{"compound": "tetragonal SrCaMgGa7", "space_group": "P-4m2", "system": "2:2 superlattice", "method": "r2SCAN meta-GGA", "N(E) within ~0.4 eV of E_F [states/eV per atom]": 0.211}
{"compound": "tetragonal MnCoZn2", "space_group": "P4/mmm", "method": "r2SCAN meta-GGA", "E_form [eV atom⁻¹]": -0.1}
{"compound": "CrN", "space_group": "Pnma", "experiment": "CrN (Fm-3m): formation enthalpy -117.2 kJ/mol (298 K)", "method": "DFT-LDA", "remark": "doubtful: it includes the strain energy of another functional's geometry", "E_form [eV atom⁻¹]": -0.9}
{"compound": "tetragonal BaHI", "space_group": "P4/nmm", "method": "DFT-LDA", "electron effective mass m* [m_e]": 0.43}
{"compound": "orthorhombic TiNi5", "space_group": "Cmmm", "method": "MACE-MPA-0 (machine-learned potential)", "atomic volume [A^3/atom]": 12}
{"compound": "HfNiAuSi2", "space_group": "I-4m2", "method": "rSCAN", "N(E) within ~0.4 eV of E_F [states/eV per atom]": 0.329}
{"compound": "Fe2B", "space_group": "I4/mcm", "experiment": "formation enthalpy -71.13 kJ/mol (298 K)", "method": "r2SCAN meta-GGA", "remark": "doubtful: it includes the strain energy of another functional's geometry", "E_form [eV atom⁻¹]": -0.2}
{"compound": "Ti3Pb", "space_group": "Pm-3n", "method": "HSE03", "remark": "doubtful: the cells may be in different spin or electronic states, so their differences needn't come from the stated change", "atomic volume [A^3/atom]": 19}
{"compound": "orthorhombic Nb2Al3Pt3", "space_group": "Pmmn", "system": "2:2 superlattice", "method": "r2SCAN meta-GGA", "density [g/cc]": 11.27, "nearest-neighbor distance averaged over all atoms [Å]": 2.668, "cell length a [Å]": 3.929, "lattice constant b [Å]": 8.144, "length of lattice vector c [Å]": 7.843, "average distance from Al to its 12 nearest neighbors [Å]": 2.815}
{"compound": "trigonal GdInO3", "space_group": "P-3m1", "system": "2:2 superlattice", "method": "SevenNet-l3i5 (machine-learned potential)", "single-crystal elastic constant C11 [GPa]": 178.4, "single-crystal elastic constant C12 [GPa]": 178.4, "single-crystal elastic constant C13 [GPa]": 94.76, "single-crystal elastic constant C33 [GPa]": 143.3, "single-crystal elastic constant C44 [GPa]": 41.66}
{"compound": "WRh2Co", "space_group": "Ama2", "method": "DFT (PBEsol)", "atomic volume [A^3/atom]": 13}
{"compound": "monoclinic ordered YSn0.5Ge0.5", "space_group": "C2/m", "system": "4:4 superlattice", "method": "HSE06 hybrid DFT", "E_form [eV atom⁻¹]": -0.9}
{"compound": "tetragonal SiS2", "experiment": "volume 21.34 Å³/atom (diffraction)", "method": "rSCAN", "atomic volume [A^3/atom]": 22}
{"compound": "triclinic Cd3Hg3S4Se2", "space_group": "P1", "system": "1:1 superlattice", "method": "DFT (PBEsol)", "K_0 [GPa]": 58}
{"compound": "Gd3InO", "space_group": "Pm-3m", "method": "DFT (PBEsol)", "E_form [eV atom⁻¹]": -1.5}
{"compound": "orthorhombic ordered NiZn0.5Hg0.5Ga", "space_group": "Pmmm", "system": "1:1 superlattice", "method": "r2SCAN meta-GGA", "density [g/cc]": 9.030, "nearest-neighbor distance averaged over all atoms [Å]": 2.478, "cell length a [Å]": 4.117, "lattice constant b [Å]": 4.333, "length of lattice vector c [Å]": 5.389, "average distance from Zn to its 10 nearest neighbors [Å]": 2.703}
{"compound": "tetragonal Cu2AuGaSe4", "space_group": "I-42m", "method": "r2SCAN meta-GGA", "E_form [eV atom⁻¹]": -0.3}
{"compound": "L12 Pt3Pb", "space_group": "Pm-3m", "experiment": "a = 4.05 Å (AuCu3 I type (L1_2))", "method": "r2SCAN meta-GGA", "density [g/cc]": 19.12, "nearest-neighbor distance averaged over all atoms [Å]": 2.898, "cell length a [Å]": 4.098, "average distance from Pb to its 12 nearest neighbors [Å]": 2.898}
{"compound": "CoPt2", "space_group": "I4/mmm", "method": "PBEsol+DMFT", "largest persistent d-electron local moment in the paramagnet [μB]": 1.441, "max. d-shell μ_inst [μB]": 1.853, "effective mass enhancement": 2.725}
{"compound": "A15 Nb3Ge", "space_group": "Pm-3n", "experiment": "volume 17.25 Å³/atom (diffraction)", "method": "HSE06 hybrid DFT", "atomic volume [A^3/atom]": 17}
{"compound": "trigonal CsAlAsH", "space_group": "P3m1", "method": "TPSS", "electron effective mass m* [m_e]": 0.20}
{"compound": "orthorhombic ordered IrRh2Al1.5Ga1.5", "space_group": "Pmmm", "system": "1:1 superlattice", "method": "r2SCAN meta-GGA", "atomic volume [A^3/atom]": 13}
{"compound": "BaCaMg4Sb4", "space_group": "Cmmm", "system": "1 + 1 superlattice", "method": "DFT-LDA", "remark": "doubtful: it includes the strain energy of another functional's geometry", "E_form [eV atom⁻¹]": -0.7}
{"compound": "tetragonal LaRu2AsSi", "space_group": "I4mm", "method": "optB88-vdW", "remark": "doubtful: it includes the strain energy of another functional's geometry", "E_form [eV atom⁻¹]": -0.8}
{"compound": "monoclinic BaSr2TeSe2", "space_group": "Cc", "method": "DFT (PBEsol)", "remark": "doubtful", "electron effective mass m* [m_e]": 0.37}
{"compound": "orthorhombic BaSrOTe", "space_group": "Pma2", "system": "2:2 superlattice", "method": "DFT (PBEsol)", "electron effective mass m* [m_e]": 0.36}
{"compound": "tetragonal BeAlGaTe4", "space_group": "I-4", "system": "1:1 superlattice", "method": "r2SCAN meta-GGA", "atomic volume [A^3/atom]": 29}
{"compound": "hexagonal Ni4BC", "space_group": "P-6m2", "system": "1:1 superlattice", "method": "v2-sregTM", "N(E) within ~0.4 eV of E_F [states/eV per atom]": 0.504}
{"compound": "cubic MgZnC", "space_group": "F-43m", "system": "1:1 superlattice", "method": "SevenNet-l3i5 (machine-learned potential)", "G_H [GPa]": 73.68, "Young's modulus E in the Hill approximation [GPa]": 184.3, "highest Γ-point phonon frequency of the simulation cell [cm^-1]": 432.3, "VRH Poisson's ratio": 0.251, "v_L (polycrystal) [km/s]": 6.902, "transverse wave speed c_T in a polycrystalline solid [km/s]": 3.982}
{"compound": "rhombohedral Y3Sc3Zn2N2", "space_group": "R-3m", "system": "2:2 superlattice", "method": "PET-MAD-S 1.6 (machine-learned potential)", "atomic volume [A^3/atom]": 19}
{"compound": "Cd4SeTe3", "space_group": "P3m1", "method": "DFT (PBEsol)", "electron effective mass m* [m_e]": 0.05}
{"compound": "tetragonal TiAu2", "space_group": "I4/mmm", "method": "WC", "net spin moment [μB/atom]": 0.1}